{"formula": "monoclinic GeSi4O10", "sg": "Cm", "case": "substitutional N on the O site (N_O) (site 3 of 7), 1 out of 20", "xc": "PBE0", "calculated largest energy gap near the Fermi level [eV]": 3.915, "calculated energy separation between the highest filled and lowest empty states [eV]": 3.915, "M_tot per cell [Bohr magnetons]": 1, "maximum local spin moment [Bohr magnetons]": 0.619}
{"formula": "TlSe-type TlS", "xc": "PBEsol", "volume per atom [Å3/atom]": 25.1, "expt.": "volume = 25.76 Å³/atom (diffraction)"}
{"formula": "tetragonal Hf4PdCu", "sg": "P4/mmm", "case": "(110)-oriented surface, 11.2 Å thin film", "xc": "PET-MAD-S 1.6 (machine-learned potential)", "E_surf [J m-2]": 2.04}
{"formula": "orthorhombic Ti3AuC", "sg": "Cmcm", "case": "neutral antisite Ti on the Au sublattice (Ti_Au), 30 atoms per supercell, pure elements as reference", "xc": "PBEsol", "defect formation energy [eV]": 1.63}
{"formula": "rhombohedral Li4BaBi2", "sg": "R-3m", "case": "(10-11)-oriented surface, 12.4 Å thin film", "xc": "r²SCAN+D3(BJ)", "E_surf [J m-2]": 0.56}
{"formula": "trigonal Cs3RbKNaAs2", "sg": "P3m1", "xc": "HSE06", "volume per atom [Å3/atom]": 41.9}
{"formula": "MgIr3", "sg": "I4/mmm", "case": "neutral Ir vacancy (site 1 of 2), 32-atom cell, Ir-rich", "xc": "PBEsol", "defect formation energy [eV]": 2.26}
{"formula": "LaVO3", "case": "(100) thin film, roughly 8 angstroms thick", "xc": "HSE06", "remark": "not the ground state; doubtful", "electron affinity [eV]": 2.35}